DFT results

r2SCAN meta-GGA gives SiB₆ (No. 166) a highest magnetic moment on any atom of 0.10 Bohr magnetons, a saturation magnetization of 0.11 T and a Fermi-level spin polarization magnitude of 17 %. HSE06 hybrid DFT gives TiSn2O4 (P42/mbc) a calculated bandgap of 1.98 eV. Measurements on it find a band gap of 1.5 eV (powder, surface photovoltage spectroscopy). r2SCAN meta-GGA gives CeNi₂Si₃ (No. 139) a bulk modulus B0 of 142 GPa. r2SCAN+rVV10 gives BiOsSb14Te24 (Cm) a formation enthalpy of -0.11 eV/atom. DFT (PBEsol) predicts that Ti3SnN2 (P63/mmc) has a D_calc of 6.50 g/cm3, a ΔE vs. competing phases of 23 meV per atom and a DOS(EF) of 0.62 per eV per atom. r2SCAN+U gives Sr7PbW16O48 (C2/m) (remark: the magnetic order is undecided) a magnetization M of 0.22 Bohr magnetons per atom. r2SCAN+rVV10 gives La₂Te₅ (No. 63) a formation enthalpy of -1.42 eV/atom. r2SCAN+rVV10 predicts that Ti₃O₅ (No. 12) has a mean sound velocity (Debye average) of 4.82 km/s, a maximum sound velocity over all directions of 10.39 km/s, a lowest elastic wave velocity along any direction of 3.69 km/s, a longitudinal acoustic impedance of the polycrystalline aggregate of 35.8 MRayl and a minimum lattice thermal conductivity at room temperature (Cahill model) of 1.44 W/mK. r2SCAN+rVV10 predicts that Mg₈Cd₁₆Zn₇MnSe₃₂ (No. 82) has a D_calc of 4.97 g/cm3, a ΔE vs. competing phases of 13 meV per atom and an atomisation energy per atom of 3.08 eV/atom. r2SCAN meta-GGA gives a (111̄) slab of Sr₅LaO₆ (No. 12) a γ_surf of 0.59 J m-2. r2SCAN meta-GGA gives a (211) slab of YMnIr (No. 74) a work function φ of 3.56 eV. r2SCAN+rVV10 predicts that the (102) surface of HfSe2S (P21/m) has a γ_surf of 0.33 J m-2.